Simulation summary

Nb3TeI7 [P3m1, #156], -0.8% strain applied along the [11-20] axis by PET-OMAD-S+D3(BJ) (machine-learned potential) → atomic volume 29 Å3/atom
kesterite copper zinc tin sulphide, -1.2% strain applied along the [110] axis by hybrid DFT (HSE06) → atomic volume 20 Å3/atom; vs expt.: unstrained Cu2ZnSnS4 (I-4): volume 20.02 Å³/atom (293 K, diffraction)
Ni3AgCu2Al2 [Pmmm, #47] by DFT (LDA) → atomic volume 12 Å3/atom
CuAlS2 [R3m] by DFT-PBEsol → atomic volume 16 Å3/atom; vs expt.: CuAlS2 (I-42d): volume 18.57 Å³/atom (diffraction)
Mn2CoCd [F-43m, #216] by DFT-PBEsol (remark: not the ground state) → atomic volume 14 Å3/atom
NiCu2Al4 [Cmmm, #65] by MACE-MPA-0 (machine-learned potential) → atomic volume 14 Å3/atom
PbSnO3 [R-3], +1.5% uniaxial strain along [1-100] by DFT (r2SCAN) → atomic volume 17 Å3/atom; vs expt.: unstrained PbSnO3 (Fd-3m): volume 15.39 Å³/atom (diffraction)
Ag2O [R-3m] by rev-vdW-DF2 → atomic volume 14 Å3/atom; vs expt.: Ag2O (Pn-3m): volume 17.98 Å³/atom (diffraction)
Sn2LaTaO6 [R-3] by DFT (r2SCAN) → atomic volume 15 Å3/atom
MoTa2Nb4 [C2/m, #12] by DFT-PBEsol → atomic volume 17 Å3/atom
Ca2Mg2AgAu3Zn2 [C2, #5] by DFT-PBEsol → atomic volume 20 Å3/atom
magnesium thioindate [P6_3mc, #186] by vdW-DF → atomic volume 26 Å3/atom; vs expt.: MgIn2S4 (Fd-3m): volume 21.80 Å³/atom (diffraction)
ZrScGa4 [P6/mmm] by PET-OMAD-S (machine-learned potential) → atomic volume 17 Å3/atom
LaZnSi2 [P2_1/m, #11], -0.75% strain applied along the [100] axis by DFT-PBEsol → atomic volume 19 Å3/atom
NaCa2Fe2N3 [Cc, #9] by PET-OMat-S (machine-learned potential) → atomic volume 15 Å3/atom
selenious anhydride [P2_1, #4] by SevenNet-l3i5+D3(BJ) (machine-learned potential) (remark: doubtful: it relaxed to a cell whose proportions differ from the given one's by over 8%) → atomic volume 15 Å3/atom; vs expt.: SeO2 (P42/mbc): volume 14.75 Å³/atom (286 K, diffraction)